r2SCAN meta-GGA gives Cs2SrZn2S4 (C2/m) an E_f of -1.49 eV/atom.

r2SCAN meta-GGA predicts that KGaGe (P63/mmc) has an E_f of -0.29 eV/atom.

RPA@r2SCAN predicts that ordered Zn0.75Cd0.25O (Pm-3m) has an E_f of -1.45 eV/atom.

r2SCAN meta-GGA predicts that InSc3Ag2 (P4/mmm) has an E_f of -0.38 eV/atom.

r2SCAN meta-GGA gives Lu3TaN4 (Cmmm) an E_f of -1.85 eV/atom.

RPA@r2SCAN predicts that NaAuH2 (R-3m) has an E_f of -0.17 eV/atom.

AM05 gives Sr2Ni2In3Sn3 (C2) (remark: doubtful: it includes the strain energy of another functional's geometry) an E_f of -0.40 eV/atom.

RPA@PBEsol gives Rh3Au (Pm-3m) (remark: doubtful: it includes the strain energy of another functional's geometry) an E_f of 0.21 eV/atom.

DFT (PBEsol) predicts that VPd2Au (Fmmm) has an E_f of -0.24 eV/atom.

PET-OMat-S (machine-learned potential) gives Nb4CN (C2/m) an E_f of -0.67 eV/atom.

PET-OMat-S (machine-learned potential) predicts that FePt (Pmma) has an E_f of -0.21 eV/atom. When FePt (P4/mmm) is measured, the formation enthalpy is -46 kJ/mol (high-temperature direct synthesis calorimetry).

HSE06 hybrid DFT gives In3AlN2SbP (Cm) an E_f of 0.00 eV/atom.

r2SCAN meta-GGA gives SnPbGe2 (Pmc21) an E_f of 0.15 eV/atom.

DFT (PBEsol) gives chalcopyrite AgAlS2 (I-42d) an E_f of -0.76 eV/atom.

r2SCAN meta-GGA gives AlTaO4 (aluminum orthotantalate) (P2/c) an E_f of -3.20 eV/atom.

r2SCAN+SOC gives CsIn3Br4 (Cmmm) an E_f of -1.11 eV/atom.